Computed values

When a (0001)-oriented slab of Au3Sb2 (≈8-Å-thick layer) is calculated with r²SCAN, the density of states within about 0.2 eV of the Fermi level is 0.420 states/eV per atom.

We ran HSE06 on PSiTe2Y4 (space group P2/m, #10) and found that its elastic Debye temperature is 331.5 K.

We ran PBEsol on a neutral Mg-on-Ti antisite in MgTiCu4 (space group P4/mmm) (24-atom cell) (remark: doubtful) and found that its net spin moment of the cell is 0.003 μB.

When a gallium-for-silicon substitution (GaSi) in orthorhombic bismuth metasilicate (space group Cmc21, #36) (site fraction 1/4) is calculated with r²SCAN, the net spin moment of the cell is 1 μB and the largest spin moment on one atom is 0.185 μB.

We ran OFR2 on neutral antisite aluminum on the iron sublattice (AlFe) (site 2 of 2) in AlFe6Ge (space group P-6m2, #187) (vs. pure elements, 24 atoms/cell) (remark: doubtful: it includes the strain energy of another functional's geometry) and found that its formation energy is -0.13 eV.

We ran HSE06 on the (001) surface plane of lanthanum titanium trioxide (LaTiO3) (space group C2/m, #12) (t_film = 11.7 Å) and found that its theoretical band gap is 0.22 eV. Experiment gives bulk LaTiO3 (perovskite) a band gap of 0.2 eV (Mott insulator).

We ran rev-vdW-DF2 on a neutral Si interstitial in La2RhSi3 (space group P6/mmm) (24-atom cell, from the pure elements) (remark: doubtful: it includes the strain energy of another functional's geometry) and found that its formation energy is 1.91 eV.

When the (100) surface of NiCu2Al (space group I-4m2) (9.1 Å film) is calculated with r²SCAN+rVV10, the surface energy is 2.19 J/m2.

We ran HISS on an indium-for-zinc substitution (InZn) in Pd5SiZn2 (space group Pbam, #55) (site fraction 1/8) and found that its density of states within about 0.4 eV of the Fermi level is 0.226 states/eV per atom.

When Cd2STe (space group I-42d, #122) is calculated with PBEsol, the hole mass (harmonic mean over directions) is 0.192 m_e, the shear modulus (Hill average) is 15.55 GPa, the Young's modulus (Hill average) is 42.32 GPa, the elastic constant C11 is 62.63 GPa, the elastic constant C12 is 44.09 GPa and the elastic constant C13 is 44.66 GPa.

We ran PBEsol on Si substituting for Al in SrTaIr2Al (space group I-4m2) (1 in 5) and found that its density of states within about 0.4 eV of the Fermi level is 0.743 states/eV per atom.

We ran r²SCAN+rVV10 on the (010) surface plane of AlBMn (space group C2/m, #12) (t_film = 8.7 Å) and found that its work function is 4.67 eV.

We ran PBEsol on Ge3NbSiTi (space group C2, #5) (remark: without LO-TO splitting) and found that its highest zone-center phonon frequency is 352 cm-1.

When Al2AsInSb2 (space group Imm2, #44) is calculated with r²SCAN, the hole mass (harmonic mean over directions) is 0.174 m_e.

When Ba2CaO6Ru (space group Fm-3m, #225) is calculated with PBEsol (remark: not the ground state; without LO-TO splitting), the highest zone-center phonon frequency is 759 cm-1.

We ran HSE06 on the neutral cesium vacancy (VCs) (8-fold site) in Cs3O4Os (space group I4/mmm, #139) (32-atom supercell) and found that its density of states within about 0.4 eV of the Fermi level is 0.174 states/eV per atom, its spin polarisation near the Fermi level is 100 %, its net spin moment of the cell is 3 μB and its largest spin moment on one atom is 0.326 μB.

We ran DD-RSH-CAM on the neutral hydrogen vacancy (VH) in HIOSr (space group P63mc, #186) (32-atom supercell) (remark: doubtful) and found that its theoretical widest gap near the Fermi level is 4.172 eV.

We ran PBEsol on Cs3H4Pd2Rb (space group Amm2, #38) (remark: doubtful) and found that its hole mass (harmonic mean over directions) is 0.903 m_e.

When a zirconium-for-tantalum substitution (ZrTa) (site 1 of 2) in RhTa (space group Pmma, #51) (site fraction 1/12) is calculated with HSE06, the density of states within about 0.4 eV of the Fermi level is 0.646 states/eV per atom.

We ran HSEsol on neutral antisite indium on the gallium sublattice (InGa) in GaIn3P4 (space group Pmm2, #25) (32-atom supercell) and found that its theoretical widest gap near the Fermi level is 1.494 eV and its theoretical gap between filled and empty levels is 1.494 eV. In the lab, In0.75Ga0.25P (P63mc) shows a band gap of 1.6 eV (nanostructure, 10 K, photoluminescence assigned to band-to-band emission).

When the (001) surface plane of BNbV (space group I4/mmm, #139) (t_film = 13.0 Å) is calculated with PBEsol, the theoretical band gap is 0.00 eV.

When Co5Cu2 (space group C2/m, #12) is calculated with r²SCAN, the formation energy is 0.07 eV/atom.

When a zirconium-for-silver substitution (ZrAg) in disilver carbonate (Ag2CO3) (space group P21/m, #11) (site fraction 1/12) is calculated with r²SCAN, the substitution energy is -3.16 eV.

When a neutral Te-on-Se antisite in MgHg3Se2Te2 (space group Cmm2) (32-atom cell) is calculated with r²SCAN+D4, the theoretical widest gap near the Fermi level is 0.331 eV and the theoretical gap between filled and empty levels is 0.331 eV.